Benchmark for Tb2CoGa8 (P4/mmm)

Lattice constant a
- experiment: 4.243 Å (tetragonal Ho2CoGa8 type, powder XRD)
- calculated, DFT (PBE): 4.249 Å

Lattice constant c
- experiment: 11.01 Å (Ho2CoGa8 type)
- experiment: 11.043 Å (tetragonal Ho2CoGa8 type, powder XRD)
- calculated, DFT (PBE): 11.16 Å